DFT results

compound	space group	system	theory	remark	electronic permittivity	experiment
zabuyelite (Li<sub>2</sub>CO<sub>3</sub>)	C2/c	-	r2SCANh	-	2.30	-
Sr5Nb4O15	P-3c1	-	HSE06	-	4.21	-
GdFeO3	Pnma	-	BLYP	-	11.7	-
rhombohedral B4C	R-3m	-	revPBE	-	8.30	-
delafossite CuAlO<sub>2</sub>	R-3m	-	PBE0	-	4.53	electronic permittivity = 5.1 (single crystal, in the basal plane, fit to refractive-index dispersion from interference fringes)
zinc-blende CuBr	-	-	r2SCAN0	-	3.96	electronic permittivity = 4.5 (zincblende)
spinel CdCr2Se4	Fd-3m	-	PBE	-	12.6	electronic permittivity = 11 (spinel, 295 K)
orthorhombic LaGaO<sub>3</sub>	Pnma	-	PBE0	-	4.33	-
BeAl2O4	Pnma	-	HSE06	-	2.97	-
cristobalite-type BPO4	I-4	on the r2SCAN structure	HSE06	on the structure from r²SCAN	2.49	electronic permittivity = 2.7 (tetragonal I-4, single crystal, in the basal plane, 300 K, FTIR reflectivity)
BaNd<sub>2</sub>Ti<sub>3</sub>O<sub>10</sub>	P2<sub>1</sub>/m	-	r2SCAN+D3	it relaxed far from the starting structure	4.91	-
chalcopyrite ZnSiAs<sub>2</sub>	-	after r2SCAN+rVV10 structural relaxation	r2SCAN	-	11.0	electronic permittivity = 10.475 (along c)
BaEr<sub>2</sub>ZnO<sub>5</sub>	Pnma	-	HSE06	-	3.98	-
ZnSe	-	-	revPBE	-	7.24	electronic permittivity = 5.75 (286 K)
YAlO<sub>3</sub> perovskite	-	-	revPBE+D3	-	4.10	electronic permittivity = 3.625 (orthorhombic distorted perovskite (Pbnm), single crystal, along b, 300 K, spectroscopic ellipsometry)
LiBaF3	Pm-3m	-	r2SCAN+D3	-	2.52	-